With DFT (r2SCAN), we obtain for Al5CuRh6 in Cmmm a reflectivity for light of wavelength 450 nm of 51 %, a reflectivity for light of wavelength 550 nm of 50 %, a reflectivity for light of wavelength 633 nm of 52 % and a reflectivity for light of wavelength 650 nm of 53 %. Calculations on C6H5ClIN in P212121 with r²SCAN+rVV10 yield an E_hull of 293 meV per atom, a cohesion energy of 4.71 eV/atom, a density of 2.33 g cm⁻³ and a formation energy per atom including spin-orbit coupling of -0.031 eV/atom. With DFT (r2SCAN), we obtain for Mn2VSi6 in C222 a mean V Bader volume of 9.3 Å³, a mean Mn Bader volume of 10.5 Å³ and a mean Si Bader volume of 12.6 Å³. With DFT (r2SCAN), we obtain for Sn2Mg5Ba in Immm an interband imaginary permittivity ε″ at 3 eV of 17 and an interband imaginary permittivity ε″ at 5 eV of 3.0. Calculations on Na3LiMo2O8·6H2O in R3c with r²SCAN shifted to the HSE06 gap yield a lowest photon energy with direct absorption coefficient α_dir ≥ 1 μm⁻¹ of 6.27 eV, a theoretical onset energy in excess of the band gap Eg of 0.00 eV, a lowest photon energy with direct absorption coefficient α_dir ≥ 10 μm⁻¹ of 6.27 eV, an α at 589 nm (direct transitions only) of 0.00 per μm and a limiting efficiency of a 0.5-micrometre-thick solar cell based on the direct absorption spectrum of 0.0 %. With r²SCAN+rVV10 shifted to the HSE06 gap, we obtain for C30H24MnN4O8 in P-1 a refractive index at 589 nm at 53° to the c axis of 1.54, a refractive index at 589 nm at 51° to the c axis of 1.89 and a 589 nm refractive index along an indicatrix axis inclined at 45° to b of 2.05. Calculations on MnFe2Sb in Fm-3m with DFT (r2SCAN) yield a Fe 3d PDOS per atom integrated over occupied states of 7.0, a normalized first moment of the occupied Fe 3d projected density of states about EF of -2.28 eV, a Mn 3d PDOS per atom integrated over occupied states of 5.8, a normalized first moment of the occupied Mn 3d projected density of states about EF of -2.65 eV, a Sb 5s PDOS per atom integrated over occupied states of 1.5 and a normalized first moment of the occupied Sb 5s projected density of states about EF of -11.24 eV. Calculations on Pt5Mo in Cmmm with DFT (r2SCAN) yield an electronic density of states at the Fermi level N(EF) of 0.96 per eV per atom. Calculations on In4MnLa in Pmma with DFT (r2SCAN) yield a mean La Bader volume of 25.4 Å³, a mean Mn Bader volume of 16.6 Å³ and a mean In Bader volume of 26.2 Å³. Calculations on Ag5Pd6V in Cmmm with DFT (r2SCAN) yield an E_form of -0.10 eV/atom. Calculations on AlNbZr2 in P4/mmm with DFT (r2SCAN) yield an average net Bader charge per Zr atom of 0.82 e, an average net Bader charge per Nb atom of -0.71 e and an average net Bader charge per Al atom of -0.92 e. With DFT (r2SCAN), we obtain for Hf3Ge2 in P4/mbm an interband imaginary permittivity ε″ at 3 eV of 13 and an interband imaginary permittivity ε″ at 5 eV of 11. With r²SCAN+rVV10, we obtain for K2NaUTe4 in P2/m a normalized first moment of the occupied Te 5s projected density of states about the VBM of -9.85 eV, a Te 5p PDOS per atom integrated over occupied states of 4.7 and a normalized first moment of the occupied Te 5p projected density of states about the VBM of -1.38 eV. With DFT (r2SCAN), we obtain for Sc8P3NSe3 in R-3m a partial DOS of Sc 3d states at EF per eV and Sc atom of 0.85, a partial DOS of P 3p states at EF per eV and P atom of 0.070, a partial DOS of N 2p states at EF per eV and N atom of 0.021 and a partial DOS of Se 4p states at EF per eV and Se atom of 0.075. Calculations on Ag2CaSrCl6 in R3 with hybrid DFT (HSE06) yield a theoretical band-gap energy of 4.07 eV. Calculations on Mg3NiSi3 in C2/m with DFT (r2SCAN) yield an interband imaginary permittivity ε″ at 0.5 eV of 38, an interband imaginary permittivity ε″ at 0.75 eV of 21, an interband imaginary permittivity ε″ at 1 eV of 19, an interband imaginary permittivity ε″ at 1.25 eV of 16, an interband imaginary permittivity ε″ at 1.5 eV of 14 and an interband imaginary permittivity ε″ at 2 eV of 15. Calculations on AlHfAu2 in P63/mmc with DFT (r2SCAN) yield an electronic density of states at the Fermi level N(EF) of 0.44 per eV per atom. With DFT (r2SCAN), we obtain for Fe3PdAs8 in P2/m an average net Bader charge per Fe atom of 0.35 e, an average net Bader charge per Pd atom of -0.10 e and an average net Bader charge per As atom of -0.12 e. With r²SCAN+rVV10, we obtain for PaHgCuTe3 in P21/m a Cu 3d PDOS per atom integrated over occupied states of 9.8, a normalized first moment of the occupied Cu 3d projected density of states about the VBM of -2.54 eV, a Hg 5d PDOS per atom integrated over occupied states of 10, a normalized first moment of the occupied Hg 5d projected density of states about the VBM of -5.51 eV, a Pa 6d PDOS per atom integrated over occupied states of 3.0 and a Pa 5f PDOS per atom integrated over occupied states of 1.6. With DFT (r2SCAN), we obtain for In3Ti4Hf in P4/mmm a hafnium electric field gradient (Vzz) of -25.3 ×10²¹ V/m², an electric field gradient asymmetry η at the hafnium nucleus of 0.10, a magnitude of CQ(Hf) of 2061 MHz, a highest Hf NQR frequency of 441 MHz, a titanium electric field gradient (Vzz) of -3.07 ×10²¹ V/m² and an electric field gradient asymmetry η at the titanium nucleus of 0.13. With DFT (r2SCAN), we obtain for AlZn3Cu4Y2 in P-4m2 a wavelength of the reflectance dip of 410 nm and a reflectance at the dip of 38 %. Calculations on InCuSe2 in I-42m with r²SCAN+rVV10 shifted to the HSE06 gap yield a refractive index extrapolated to infinite wavelength of 2.62, an optical permittivity ε_opt of 6.89, a refractive index n (λ = 589 nm) of 2.89, a Δn(λ → ∞) of 0.088, a Δn(589 nm) of 0.161 and a lowest photon energy with direct absorption coefficient α_dir ≥ 1 μm⁻¹ of 2.46 eV. Experiment gives InCuSe2 (I-42d) an electronic permittivity of 8.1. Experiment gives InCuSe2 (chalcopyrite, I-42d) a refractive index of 2.8 (at 600 nm). Calculations on half-Heusler SnAuLu with DFT (r2SCAN) yield a bulk-to-shear modulus ratio of 1.92, a longitudinal speed of sound of 3.78 km s⁻¹, a shear sound velocity of 2.10 km s⁻¹, an average sound velocity of 2.34 km s⁻¹, a θD of 241 K and a minimal lattice thermal conductivity (k_min) of 0.53 W/(m K). Experimentally, SnAuLu (F-43m) has a mean speed of sound of 2.217 km/s (polycrystal). With DFT (r2SCAN), we obtain for SnPd6Mg in P4/mmm a CIELAB lightness L* of 84, a CIELAB red-green coordinate a* of -2, a b* of 5 and a C* value in CIELAB color space of 6.